Computed values

1. tetragonal GeSi₃ (#115), (110)-plane biaxial strain: +2.4%: GFN1-xTB (tight binding) mean atomic volume 23 Å³/atom
2. hexagonal YAuGa (#194): DFT-r2SCAN mean atomic volume 21 Å³/atom
3. orthorhombic iron diphosphide (#58), at the lattice parameters of RuP₂: GW (G0W0@PBE) calculated bandgap 0.4 eV; vs experiment: unstrained FeP2 (Pnnm): band gap 0.37 eV
4. Hf2ZrC2N (P-3m1): PET-OMAD-S (machine-learned potential) arithmetic mean of the Voigt and Reuss shear moduli 163.2 GPa, Hill Young's modulus EH 397.9 GPa, elastic tensor component C11 446.6 GPa, elastic tensor component C12 124.3 GPa, elastic tensor component C13 140.9 GPa, elastic tensor component C33 419.0 GPa
5. VMoC (I-4m2): DFT-r2SCAN (remark: doubtful) Drude ħω_p (c-axis component) 2.073 eV
6. hexagonal barium oxide (#194): DFT-PBEsol density ρ 5.280 g/cm³, mean NN distance 2.592 Å, a-axis lattice constant 4.490 Å, unit cell dimension c 5.523 Å, average of the 4 shortest interatomic distances from the Ba site 2.635 Å; vs experiment: BaO (rock salt, Fm-3m): density 6.001 g/cm³ (296 K, X-ray density)
7. cubic Al₂Sn (#225), at the lattice parameters of Mg₂Sn: DFT-r2SCAN ⟨vF⟩ 8.012 10⁵ m/s
8. ZrScNi4Si4 (Cmmm): DFT-PBEsol isotropic aggregate VP 6.817 km s⁻¹, transverse sound velocity vt of the polycrystalline aggregate 3.640 km s⁻¹, elastic Debye temperature θD 508.7 K
9. InGa2AlAs4 (P-42m): DFT-PBEsol formation energy per atom -0.3 eV atom⁻¹
10. cubic RhPt₃ (#221): rev-vdW-DF2 mean atomic volume 15 Å³/atom
11. cubic RuPtAgGa (#216): DFT-PBEsol elastic tensor component C44 76.52 GPa, ħω_p (directional average) 4.925 eV, orientation-averaged ρλ product 7.954 10⁻¹⁶ Ω m², Poisson's ratio from the Hill-averaged bulk and shear moduli 0.394, isotropic aggregate VP 4.493 km s⁻¹, transverse sound velocity vt of the polycrystalline aggregate 1.877 km s⁻¹
12. antifluorite sodium telluride: PBE0@PBE calculated Eg (direct) 3.532 eV
13. cubic YC₆ (#221): PET-OMat-S (machine-learned potential) (remark: without LO-TO splitting) highest-frequency Γ mode without LO–TO splitting 1519 cm^-1
14. kotulskite (PdTe) (P63/mmc): DFT-PBEsol mean atomic volume 21 Å³/atom; vs experiment: volume 21.17 Å³/atom (diffraction)
15. antifluorite sodium oxide, 15 GPa: DFT-PBEsol a-axis lattice constant 5.185 Å, density ρ 2.954 g/cm³, mean NN distance 2.245 Å, d_min(Na–first shell) 2.245 Å, largest Na–ligand distance in the first coordination shell 2.245 Å, volume change -18.03 %; vs experiment: Na2O (Fm-3m) at ambient pressure: density 2.36 g/cm³; Na2O (fluorite, Fm-3m) at ambient pressure: a = 5.55 Å (X-ray diffraction)
16. zinc-blende ZnS (F-43m): PET-MAD-S 1.6 (machine-learned potential) mean atomic volume 20 Å³/atom; vs experiment: volume 19.84 Å³/atom (diffraction)
17. antifluorite beryllium carbide, (001)-plane biaxial strain: +0.8%: PET-OMAD-S (machine-learned potential) energy relative to the unstrained structure 1.492 meV/atom, mean biaxial stress (tension positive) 4.376 GPa
18. Sc2InYN4 (Cmmm): DFT-PBEsol mean atomic volume 12 Å³/atom
19. rhombohedral zinc germanium nitride (#166): RPBE mean atomic volume 10 Å³/atom; vs experiment: ZnGeN2 (Pna21): volume 11.40 Å³/atom (diffraction)
20. cubic W₃Ru (#221): DFT-r2SCAN mean atomic volume 15 Å³/atom
21. full-Heusler TiNi₂Sn: DFT-PBEsol frequency of the lowest Γ-point optical mode (negative values denote imaginary frequencies) 116.8 cm^-1
22. hexagonal Nb₃MoN₄ (#187): DFT-PBEsol mean atomic volume 10 Å³/atom
23. rock-salt LiBr (Fm-3m), at 5 GPa: DFT-PBE (remark: without LO-TO splitting) highest-frequency Γ mode without LO–TO splitting 231 cm^-1; vs experiment: LiBr (Fm-3m): highest zone-centre phonon 171 cm⁻¹ (film, 295 K, far-infrared transmission minimum)
24. rock-salt rubidium iodide, 2 GPa: DFT-PBE hole effective mass mh* harmonically averaged over directions 0.898 m_0